## zinc-blende GeC, -2.25% biaxial strain in the (110) plane, other dimensions held
GFN1-xTB (tight binding) results
effective mass of electrons: 0.36 m_0

## SnGeSe4 (P21/c), -0.8% uniaxial strain along [010]
PW91 results
calculated band gap: 0.00 eV

## Cr (Im-3m)
DFT (PBEsol) results
mean atomic volume: 11.2 A^3/atom
lab value: volume = 11.99 Å³/atom (diffraction)

## HfZrTiSe6, freestanding sheet, +0.75% biaxial strain in its plane
WC results
ionisation energy: 5.41 eV